Calculated properties

[an optimally tuned hybrid (PBE-based)] Hg2CdZnS4 (P2): tuned short-range Hartree–Fock exchange fraction = 34.0 %, spread of the Wannier function used for tuning = 2.48 Å²
[r2SCAN+rVV10] CrTa5Te4 (Cmmm, orthorhombic): shear modulus G = 35 GPa, E = 89 GPa
[hybrid DFT (HSE06)] Ti4WO11 (P2_1/m, monoclinic): calculated VBM–CBM gap = 2.82 eV
[DFT (r2SCAN)] BiRuS (Pc, monoclinic): shear modulus G = 76 GPa, E = 190 GPa
[DFT (r2SCAN)] LaNiRu (Imma, orthorhombic), (101) surface plane: work function Φ = 2.59 eV
[DD-RSH-CAM with spin-orbit coupling] CuBS2 (Pna21): calculated VBM–CBM gap = 3.67 eV [measured: CuBS2 (I-42d): band gap = 3.61 eV (powder, UV-Vis diffuse reflectance)]
[r2SCAN+rVV10] Cs3SbO (P-4m2, tetragonal), (100) surface plane (remark: perhaps lowered by a distortion): surface energy γ = 0.29 J m⁻²
[r2SCAN+rVV10] AgReTe4 (P21/c), (010) surface: work function Φ = 4.71 eV
[DFT (r2SCAN)] InTaN2 (Pna2_1, orthorhombic): net magnetization = 0.00 μB per atom
[DFT (PBEsol)] Fe2TiSi (Fm-3m, cubic), (110) surface plane, NM calculation: work function Φ = 4.52 eV
[PBEsol against the same mixture relaxed again] Ta4Ag3Al4C2 (P-3m1, trigonal), compare: mixture: formation energy with respect to competing phases (PBEsol) = 22 meV/atom
[DFT (r2SCAN)] LiNb7O12 (P2_1/c, monoclinic), neutral O vacancy (VO), oxygen chemical potential at its upper limit: defect formation enthalpy ΔHf = 3.76 eV
[DFT (r2SCAN)] NaTi2Nb2N5 (C2/m, monoclinic), (103) surface plane: work function Φ = 2.45 eV
[r2SCAN+rVV10] Si2OTeF4 (Cmcm): bulk modulus B0 = 18 GPa
[DFT (r2SCAN)] Fe2Pt3Al (Pmmm): cell volume per atom = 14.0 Å³ per atom
[r2SCAN+rVV10] Ga38As33 (P31m, trigonal), NM calculation: volumetric mass density = 5.27 g cm⁻³, cohesive energy per atom = 3.39 eV/atom, electronic DOS g(EF) = 0.176 per eV per atom
[DFT (r2SCAN)] platinum monogermanide (C222_1, orthorhombic): net magnetization = 0.00 μB per atom
[DFT (r2SCAN)] Lu2ZnSe4 (R-3m, rhombohedral): net magnetization = 0.00 μB per atom
[DD-r2SCANH with spin-orbit coupling] LiAg3Ta4O12 (R3c, rhombohedral): calculated VBM–CBM gap = 4.12 eV
[r2SCAN+D4] Pa3GeSe2 (Immm): shear modulus G = 37 GPa, E = 101 GPa
[DFT (r2SCAN)] Hf3Mo2Si3 (P6_3/mcm, hexagonal), (10-12) surface plane: work function Φ = 4.14 eV
[DFT (r2SCAN)] Cu2MnN2 (R-3m, rhombohedral): E_form = 0.12 eV/atom
[DFT (r2SCAN)] Mg15ZnO16 (F-43m, cubic), (110) surface plane (remark: perhaps lowered by a distortion): surface energy γ = 0.48 J m⁻²
[DFT (r2SCAN)] MnSi (P4/mmm): net magnetization = 0.00 μB per atom [measured: MnSi (B20, P213): saturation moment per atom = 0.2 μB (spontaneous moment per Mn; helimagnetic in zero field)]